DFT results

We ran r²SCAN+rVV10 on Hf3ZrSe8 [P-1] and found that its electron effective mass is 0.49 m_e.
We ran PBEsol on MnFeAl2Sn2 [P-4m2, no. 115] (-1.2% biaxial strain in the (001) plane) and found that its density of states within about 0.2 eV of the Fermi energy is 0.693 states/eV per atom, its spin polarisation of the electronic states near the Fermi level is -48.88 %, its maximum atom-resolved spin moment is 1.977 μ_B, its elastic strain energy is 3.384 meV atom⁻¹ and its avg. in-plane stress (+ = tension) is -2.852 GPa.
When cubic calcium titanium oxide [Pm-3m, no. 221] is calculated with PBEsol, the volumetric mass density is 3.992 g/cm^3, the average nearest-neighbour interatomic distance is 2.078 Å, the cell length a is 3.838 Å and the average of the 12 shortest interatomic distances from the Ca site is 2.714 Å. When it is measured, a = 3.897 Å (cubic perovskite). When CaTiO3 (Pnma) is measured, the density is 4.1 g/cm³ (293 K).
We ran PBE on SiO2 [P6222] and found that its atomic volume is 14.0 A^3/atom. In the lab, SiO2 (P6222) shows a volume of 13.23 Å³/atom (diffraction).
When Na2NiGe2O6 [Fdd2] is calculated with PBE+U, the enthalpy of formation is -1.97 eV/atom.
We ran PET-OMat-S (machine-learned potential) on Co5Mo3 [R32, no. 155] and found that its polycrystalline shear modulus in the Voigt-Reuss-Hill approximation is 62.02 GPa, its VRH-averaged elastic modulus E is 169.8 GPa, its second-order elastic constant C11 is 308.3 GPa, its second-order elastic constant C12 is 141.7 GPa, its second-order elastic constant C13 is 196.2 GPa and its second-order elastic constant C33 is 257.9 GPa.
We ran LDA on Mg3ZnSe4 [P3m1] and found that its B_0 is 55 GPa.
When Zr2TiMoN4 [I-4m2, no. 119] (+2% biaxial strain in the (001) plane) is calculated with LDA, the density of states within about 0.2 eV of the Fermi energy is 0.583 states/eV per atom.